Calculated properties

When LiCuHgSiS4 [I-4] is calculated with HSE, the computed lowest direct bandgap is 2.21 eV, the mass density is 4.44 g/cm3 and the formation energy with respect to competing phases is 4 meV/atom.
When BiInSe3 [R3m, #160] is calculated with G0W0 with spin-orbit coupling, the computed Eg is 0.75 eV. In the lab, BiInSe3 (alloy, R-3m) shows a band gap of 0.85 eV (film, optical).
We ran r²SCAN+rVV10 on InAlN2 [I-42d, #122] and found that its atomic volume is 12.6 Å^3/atom.
When Mo3Co2Si3 [P63/mcm, #193] is calculated with r²SCAN, the mass density is 7.98 g/cm3, the formation energy with respect to competing phases is 66 meV/atom, the atomization energy per atom is 5.40 eV per atom and the N(EF) is 0.60 per eV per atom.
We ran r²SCAN on Rb4V2O7 [C2/m, #12] and found that its bulk modulus B is 34 GPa.
When Hf2TaC2Te [P63/mmc, #194] is calculated with r²SCAN, the modulus of rigidity is 111 GPa and the tensile modulus is 278 GPa.
When LaNiSb2 [P4/nmm, #129] is calculated with r²SCAN, the ΔHf is -0.84 eV per atom.
We ran r²SCAN on LiC2 [P6/mmm, #191] and found that its mass density is 2.56 g/cm3, its formation energy with respect to competing phases is 213 meV/atom, its atomization energy per atom is 5.45 eV per atom and its N(EF) is 0.07 per eV per atom.
When LiIr4Bi12 [Im-3, #204] is calculated with r²SCAN+rVV10, the bulk modulus B is 88 GPa.
When lithium bismuthate [Pnna, #52] is calculated with r²SCAN+rVV10, the bulk modulus B is 92 GPa.
When VWC2 [P63/mmc, #194] is calculated with r²SCAN, the total magnetic moment per atom is 0.01 μ_B/atom.
We ran r²SCAN on Ti3V2Re4Pd(111) [P4/mmm, #123] and found that its surface formation energy is 3.15 J/m2.
We ran r²SCAN+rVV10 on CsPtGa2(0001) [R-3m, #166] and found that its vacuum work function is 1.72 eV.
We ran r²SCAN0 on BaCaO2 [Pnma, #62] and found that its total magnetic moment per atom is 0.00 μ_B/atom.
When Ni2Cu49Ge6 [C2/m, #12] is calculated with r²SCAN, the atomic volume is 11.8 Å^3/atom.
When Ni2Pt3 [P-1, #2] is calculated with r²SCAN, the atomic volume is 13.7 Å^3/atom.
When Sc3HfC2 [R-3m] is calculated with r²SCAN, the ΔHf is -0.65 eV per atom.
When Hg4ZnTe5 [R3m] is calculated with r²SCAN+rVV10, the computed Eg is 0.00 eV.
When scandium pyrosilicate(001) [P-1, #2] is calculated with r²SCAN, the surface formation energy is 0.77 J/m2.
When CsSc4Se6 [Pmm2, #25] is calculated with r²SCAN, the modulus of rigidity is 18 GPa and the tensile modulus is 46 GPa.
We ran GGA-PBEsol on Ti3Al7(401) [C2/m, #12] and found that its vacuum work function is 4.45 eV.
We ran r²SCAN on diantimony pentoxide [C2/c, #15] and found that its mass density is 6.63 g/cm3 and its atomization energy per atom is 4.13 eV per atom. When it is measured, the density is 6.7 g/cm³ and the cohesive energy is 4.2 eV per atom.
We ran r²SCAN on interstitial H in Re16Al16Si15As [P4mm] and found that its H–host binding energy for a single guest atom is -1.62 eV, its change in cell volume induced by one extra hydrogen atom is 3.7 Å³ and its H-induced change in net cell magnetic moment (one atom added) is 0.00 μ_B.
When Sr2NbO4 [I4/mmm, #139] is calculated with r²SCAN+rVV10, the maximum magnetic moment on an individual atom is 0.31 μ_B, the magnetization is 0.00 T, the magnitude of the spin polarization at the Fermi level is 0.00 % and the energy of the lowest non-ferromagnetic order relative to the ferromagnetic state is -8 meV per magnetic atom.